Calculated properties

According to PBE, neutral Se on the Te site in Cr2SeTe in P-3m1, trigonal (32 atoms per supercell) has a mean radial displacement of the defect's first coordination shell (positive outward) of -0.108 Å and a max. displacement of host atoms of 0.115 Å. At the PW91 level, F incorporated on the O sublattice (site 2 of 2) in GeMg2O6Ti in R3, rhombohedral (on 1 of 24 sublattice sites) shows a total spin moment m_s of the cell of 0.999 μB and a largest on-site spin moment of 0.452 μB. According to PBE, Pt12PdAu2 in C2/m (remark: doubtful) has a DOS within ~0.4 eV of E_F of 1.349 states/eV per atom. At the PBE level, neutral Ti on the Mo site (next to 6 Si) in Mo4Si8Ti3Zr in C2, monoclinic (32-atom simulation cell, with respect to the elemental phases) (remark: doubtful: it includes the strain energy of another functional's geometry) shows a formation energy of -0.37 eV. At the PBEsol level, neutral Co on the Ni site in Co2Fe3Ni in P4/mmm, tetragonal (24 atoms per supercell) (remark: doubtful: the result may have an error that comes from the set-up or the analysis) shows a mean radial displacement of the defect's first coordination shell (positive outward) of -0.002 Å. At the PBE level, Nb6BiSb in Pm-3 shows a D_calc of 9.718 g cm⁻³, an average nearest-neighbor distance of 2.721 Å, a unit-cell edge length a of 5.334 Å, an average nearest-neighbor distance around Sb (CN = 12) of 2.975 Å and an average nearest-neighbor distance around Bi (CN = 12) of 2.989 Å. According to PBE+D3(BJ), rhombohedral Bi2Se3 in R-3m has a volume per atom of 28.2 Å³/atom. Experimentally, it has a volume of 28.38 Å³/atom (diffraction). According to RPBE, CdPbSTe(11-20) in R3m, rhombohedral (8.5 Å thin film) has an ionization energy of 5.21 eV.